DFT results

Q: What does GGA-PBEsol give for Ga2BP3 (Imm2) (-3% biaxial strain in the (001) plane)?
A: The maximum distance from Ga to its first-shell neighbors is 2.328 Å and the lattice strain perpendicular to the (001) planes is 2.196 %.

Q: What does PET-OMat-S (machine-learned potential) give for Gd3AlGe (Pm-3m)?
A: The bulk modulus K is 56 GPa.

Q: What does AM05 give for Sr2ScNbO6 (I4/m)?
A: The hole effective mass (harmonic mean over directions) is 2.192 m_e.

Q: What does PET-OMAD-S+D3(BJ) (machine-learned potential) give for ReMo₂TaS₈ (Pmm2) ((010)-plane biaxial strain: -1.5%, cell clamped out of plane)?
A: The energy difference ΔE with respect to the unstrained lattice is 7.344 meV per atom and the mean biaxial stress (tension positive) is -4.860 GPa.

Task: estimate the CHGNet 0.3.0 (machine-learned potential) result for hexagonal close-packed Ni (biaxially strained by -0.8% in the (11-20) plane).
Answer: volume per atom 10.7 Å³ per atom
Experiment gives unstrained Ni (Fm-3m) a volume of 10.94 Å³/atom (diffraction).

Task: estimate the GGA-PBEsol result for GaInP₂ (Cm) (under an applied pressure of 1 GPa).
Answer: lattice parameter along the a axis 6.885 Å, cell parameter along the b axis 11.96 Å, c lattice constant 6.872 Å, mass per unit volume 4.590 g cm⁻³, mean distance to the closest neighbouring atom 2.389 Å and smallest first-neighbour distance of gallium 2.326 Å

Q: What does GGA-PBEsol give for Sn₃Ge (C2/m)?
A: The volume per atom is 24.8 Å³ per atom.

Q: What does HSE06@PBE give for AlGaAsSb (R3m) (-2% strain applied along the [0001] axis)?
A: The theoretical electronic band gap is 1.04 eV.

Q: What does r²SCAN give for W2N (R-3m)?
A: The density of states within about 0.2 eV of the Fermi energy is 0.545 states/eV per atom and the average v_F is 3.986 10⁵ m/s.

Task: estimate the GGA-PBE result for Al₂PAs (Pm) (under uniaxial strain of +1.6% in the [010] direction, other dimensions fixed) (remark: without LO-TO splitting).
Answer: highest-frequency Γ mode without LO–TO splitting 415 cm^-1

Q: What does PET-OMat-S (machine-learned potential) give for Ni₅Fe₂Mn₃ (P4/mmm)?
A: The softest optical mode frequency at q = 0 (negative if unstable) is 82.66 cm^-1.

Q: What does r²SCAN give for zinc blende TaC?
A: The volume per atom is 14.0 Å³ per atom.
As measured, TaC (Fm-3m) has a volume of 11.04 Å³/atom (diffraction).